Simulation summary

[r2SCAN] hcp Cu (P63/mmc), neutral N interstitial, under +2% of biaxial strain in the (0001) plane, 36-atom cell, from the pure elements (remark: doubtful: it includes the strain energy of another functional's geometry): defect formation energy = 1.42 eV
[PBE+D3(BJ)] ZnSiN2 (No. 156), bismuth dopant on a silicon site (BiSi), under +1.2% of biaxial strain in the (0001) plane (on the ordered crystal's own axes), 1 in 9 (remark: doubtful: it includes the strain energy of another functional's geometry): substitutional energy = 3.91 eV
[PBE+D3(BJ)] WMo2S3Se3 (No. 8), atomically thin sheet, 2 layers: cleavage energy E_cl = 0.56 J/m2
[PBE] HfC (No. 186), neutral hydrogen at an interstitial site (H_i), 32-atom cell: maximum host-atom displacement Δr_max = 0.173 Å
[PBEsol] (11-20)-oriented SrCd2PSb surface (No. 156), 4.5 Å film: E_surf = 0.55 J/m2
[SCAN] (110)-oriented zinc-blende AlP surface (No. 216), 5.8 Å film: EA = 5.10 eV
[PBE] (11-20)-oriented ordered ZnS0.5Se0.5 surface (No. 156), 5.9 Å film: E_surf = 0.32 J/m2
[PET-OMat-S (machine-learned potential)] KMo2AgC2 (No. 187): modulus of rigidity (Hill average) = 55.12 GPa, E_VRH = 140.4 GPa, C11 = 202.0 GPa, C12 = 56.79 GPa, C13 = 56.38 GPa, C33 = 188.7 GPa
[PBE] Ti2CN (No. 25), neutral nitrogen self-interstitial (N_i), 32-atom cell, from the pure elements: defect formation energy = -0.18 eV
[PBEsol] Au3In, (100) slab, about 7 Å thick, with Li for the outermost Au: D(E) averaged from about 0.2 eV below to about 0.2 eV above E_F = 0.493 states/eV per atom
[PET-OMAD-S (machine-learned potential)] Ti2GaAs3 (No. 187): C11 = 122.0 GPa, C12 = 44.43 GPa, C13 = 77.73 GPa, C33 = 104.6 GPa, C44 = -18.49 GPa
[EAM (force field)] FeCoNi (No. 156): B_0 = 156 GPa; vs measured: FeCoNi (alloy, Fm-3m): bulk modulus = 177 GPa (from single-crystal sound velocities)
[r2SCAN] cubic CsPbBr3 (No. 221): hole effective mass (harmonic mean over directions) = 0.178 m₀; vs measured: CsPbBr3 (Pnma): hole mass = 0.24 m_e (single crystal, angle-resolved photoelectron spectroscopy)
[r2SCAN] (110)-oriented B1 CaO surface, 13.3 Å film: IP = 3.74 eV
[PBE+D3(BJ)] In4Se3S (Pm), sheet, 2 layers: conduction-band effective mass = 0.17 m₀
[r²SCAN+D3(BJ)] Janus SnSSe, atomically thin sheet, 3 layers (remark: doubtful): EA = 5.74 eV
[PBEsol] CoNi2Cu3 (No. 156): lattice parameter along the a axis = 2.475 Å, c-axis lattice parameter = 12.23 Å
[HSE06+D3(BJ)] ordered Hg0.6Zn0.4Se0.2Te0.8 (No. 8): theoretical widest band gap in the vicinity of the Fermi level = 0.332 eV, theoretical electronic gap between occupied and empty levels = 0.332 eV
[PBE] (010)-oriented MnP-type PtSi surface, 7.3 Å film: workfunction = 4.87 eV; vs measured: PtSi (Pnma): work function = 4.97 eV
[LDA] (010)-oriented Cd2SiO4 surface (No. 55), 4.9 Å film: EA = 4.55 eV
[PBE] beta-GaN, mercury dopant on a gallium site (HgGa), 1 in 16: substitutional energy = 4.94 eV
[PBEsol] (001)-oriented B20 NiSi surface (No. 198), 8.9 Å film: workfunction = 4.80 eV; vs measured: NiSi (Pnma): work function = 4.84 eV
[GFN1-xTB (tight binding)] Mo6InSe8 Chevrel phase, boron dopant on a selenium site (BSe) (3-fold site), 1 in 16: D(E) averaged from about 0.4 eV below to about 0.4 eV above E_F = 0.721 states/eV per atom
[rVV10] Ta2VCN2 (No. 38) (remark: doubtful: it includes the strain energy of another functional's geometry): enthalpy of formation = -0.82 eV/atom
[PBE] (11-20)-oriented ordered Ta0.5Nb0.5C surface (No. 187), 6.0 Å film (remark: doubtful: it includes the strain energy of another functional's geometry): E_surf = 2.51 J/m2
[HSEsol] ordered WS0.5Se1.5 (No. 156), neutral missing sulfur atom (VS), 24-atom cell: theoretical widest band gap in the vicinity of the Fermi level = 0.855 eV, theoretical electronic gap between occupied and empty levels = 0.855 eV
[PBEsol] CuSn4 (No. 68): lattice parameter along the a axis = 6.288 Å, b-axis length = 11.82 Å, c-axis lattice parameter = 6.279 Å, mass density = 7.661 g/cm^3, nearest-neighbor distance averaged over all atoms = 2.754 Å, mean interatomic distance between copper and its 8 nearest neighbouring atoms = 2.762 Å
[LDA] (100)-oriented TiO2-B surface, 5.8 Å film: E_surf = 0.64 J/m2; vs measured: TiO2 (rutile, P42/mnm): mean surface energy = 2.2 J/m² (anhydrous surface)
[LDA] Sc2AlN3 (C2/m), (100) surface, 13.8 Å film: E_surf = 3.32 J/m2
[PBE] (11-20)-oriented In2NP surface (No. 156), 7.8 Å film: theoretical E_g (direct) = 0.685 eV
[PET-OMAD-S+D3(BJ) (machine-learned potential)] Zn2SnSiN4 (Pc): modulus of rigidity (Hill average) = 83.15 GPa, E_VRH = 215.5 GPa, frequency of the highest optical mode at Γ in the computed cell = 834.5 cm-1, Voigt-Reuss-Hill Poisson ratio ν_VRH = 0.296, aggregate compressional wave velocity V_P = 6.909 km/s, transverse elastic wave velocity in the polycrystal = 3.721 km/s
[PBE] (010)-oriented ordered CuIn0.5Al0.5O2 surface (No. 12), 4.6 Å film: nearest-neighbor distance averaged over all atoms = 1.864 Å, distance between the top and bottom atomic planes of the slab = 3.323 Å, shortest interatomic distance d_min = 1.765 Å